DFT results

crystal & space group & system & theory & result & experiment \\
\hline
Ba$_{3}$OSe$_{2}$ & #164 & - & MACE-MPA-0 (machine-learned potential) & volume 31.5 Å³ per atom & - \\
IrCuZnSn & #119 & - & DFT-r2SCAN & formation energy -0.08 eV per atom & - \\
RbKPdH$_{2}$ & #107 & - & PET-OMAD-S (machine-learned potential) & elastic constant C44 4.99 GPa; Poisson's ratio (Hill average) 0.298; longitudinal speed of sound in a polycrystal 2.696 km/s; transverse speed of sound in a polycrystal 1.446 km/s; elastic Debye temperature 172.5 K & - \\
LaFeO3 & Imma & - & PET-OMat-S (machine-learned potential) & volume 12.5 Å³ per atom & LaFeO3 (Pnma): volume = 12.14 Å³/atom (275 K, diffraction) \\
Ag$_{3}$AsO$_{4}$ & #218 & +3% (001) biaxial strain, out-of-plane dimension fixed & DFT (LDA) & density of states within about 0.4 eV of the Fermi level 0.305 states/eV per atom & - \\
MgIn2S4 & P-42m & - & DFT-r2SCAN & mean electronic relative permittivity 4.901; long-wavelength refractive index (mean over directions) 2.214; birefringence (extraordinary less ordinary index) -0.082 & - \\
W$_{3}$VC$_{2}$Si$_{2}$ & #156 & - & DFT-PBEsol & formation energy -0.17 eV per atom & - \\
ordered Mg$_{0.5}$Zn$_{0.5}$Te & #26 & (100) in-plane biaxial strain of +2.4% & CHGNet 0.3.0 (machine-learned potential) & volume 32.4 Å³ per atom & - \\